{"compound": "ordered AlSe₀.₂₅S₀.₇₅", "space_group": "P3m1", "method": "PBE+D3(BJ)", "remark": "without LO-TO splitting", "highest-frequency Γ mode without LO–TO splitting [cm⁻¹]": 492}
{"compound": "FeTi₂S₂Se₂", "space_group": "C2/m", "method": "DFT-HSE06", "calculated bandgap [eV]": 0.0}
{"compound": "In₃Al₃As₃Bi₂Sb", "space_group": "Cm", "system": "on the lattice of Ga3Al3As3Bi2Sb", "method": "DFT-PBE", "N(E) within ~0.4 eV of EF [states/eV per atom]": 0.126}
{"compound": "tin bismuth tantalum oxide Sn₂BiTaO₆", "space_group": "Amm2", "method": "DFT (LDA)", "remark": "doubtful", "harmonic mean of the directional hole effective masses [m₀]": 0.747}
{"compound": "intermetallic PtCuSn₂", "space_group": "Pnnm", "system": "-3% biaxial strain in the (001) plane", "method": "DFT-PBE", "remark": "doubtful", "average in-plane stress (tensile positive) [GPa]": -5.021}
{"compound": "manganese telluride MnTe", "space_group": "R-3m", "method": "PET-OMat-S (machine-learned potential)", "formation energy per atom [eV/atom]": -0.1, "expt.": "MnTe (P63/mmc): formation enthalpy -26.6 kcal/mol (298 K, calorimetry)"}
{"compound": "lead palladium selenide PbPd₃Se₄", "space_group": "Pmmm", "system": "on the lattice of PbPd3S4", "method": "DFT-PBE", "calculated bandgap [eV]": 0.0}
{"compound": "theta-Al₂O₃", "space_group": "C2/m", "system": "-4.5% biaxial strain in the (001) plane, other dimensions held", "method": "DFT (LDA)", "calculated Eg^dir [eV]": 6.032, "expt.": "unstrained Al2O3 (R-3c): band gap 8.8 eV"}